{"compound": "ZrSnPt₃Se₁₀", "space_group": "No. 156", "system": "As_Se defect (site 7 of 10), on 1 of 30 sublattice sites", "method": "rVV10", "average DOS within approximately ±0.4 eV of the Fermi level [states/eV per atom]": 0.237}
{"compound": "ZrMo2O8", "space_group": "C2/m", "method": "PET-MAD-S 1.6+D3(BJ) (machine-learned potential)", "V/N [Å3/atom]": 14.6, "observed": "ZrMo2O8 (C2/c): volume 13.00 Å³/atom (diffraction)"}
{"compound": "La₂SnSe₅", "space_group": "No. 55", "method": "PBEsol", "average DOS within approximately ±0.4 eV of the Fermi level [states/eV per atom]": 0.192}
{"compound": "Cs3TaO4", "space_group": "I-42m", "system": "(100) surface, 12.2 Å film", "method": "r2SCAN+D3(BJ)-ATM", "specific surface energy [J m⁻²]": 0.28}
{"compound": "Ti₆Ga₂N", "space_group": "No. 123", "method": "r²SCAN", "average DOS within approximately ±0.4 eV of the Fermi level [states/eV per atom]": 0.995}
{"compound": "Zr₂CuTe₄", "space_group": "No. 141", "system": "Ni_Cu defect, on 1 of 4 sublattice sites", "method": "r²SCAN", "lattice parameter a [angstrom]": 8.254, "c-axis length [angstrom]": 11.68, "mean dopant–neighbour distance over the 4 closest atoms [angstrom]": 2.466, "relative change in mean atomic volume [%]": -0.935}
{"compound": "LaAg4", "space_group": "Cmcm", "method": "r²SCAN", "V/N [Å3/atom]": 22.8}
{"compound": "Zr₅NbPt₂", "space_group": "No. 115", "method": "r2SCAN-L", "remark": "doubtful", "energy relative to the composition-weighted average of Nb₃Pt and Zr₃Pt in their Pm-3n forms [meV per atom]": -2.347}